Calculated properties

tetragonal hafnium telluride (Hf5Te4) (I4/m, #87) by MACE-MPA-0 (machine-learned potential) -> atomic volume 24.6 Å³/atom
orthorhombic yttrium iron cobalt boride (Y2FeCo3B4) (C222, #21), +1.2% uniaxial strain along [001] by PET-OMAD-S (machine-learned potential) -> atomic volume 11.6 Å³/atom
Na6S5O (P3), -1% uniaxial strain along [1-100] by MACE-MPA-0 (machine-learned potential) -> atomic volume 22.6 Å³/atom
tetragonal calcium titanate (P4mm, #99) by GGA-PBEsol (remark: doubtful: it relaxed to a cell whose proportions differ from the given one's by over 8%) -> atomic volume 11.7 Å³/atom [measured: CaTiO3 (Pnma): volume = 11.18 Å³/atom (diffraction)]
trigonal B3AlN4 (P3m1, #156) by PET-MAD-S 1.6 (machine-learned potential) -> atomic volume 7.0 Å³/atom
orthorhombic niobium tungsten molybdenum sulfide (NbWMo2S8) (Pmm2, #25), -1% uniaxial strain along [010] by GFN1-xTB (tight binding) -> atomic volume 17.0 Å³/atom
CsCl-type thallium bromide (Pm-3m, #221) by GGA-PBEsol -> atomic volume 29.8 Å³/atom [measured: volume = 31.52 Å³/atom (diffraction)]
monoclinic Ge3SiO8 (P2, #3), +1.5% uniaxial strain along [100] by GGA-PBE -> atomic volume 9.2 Å³/atom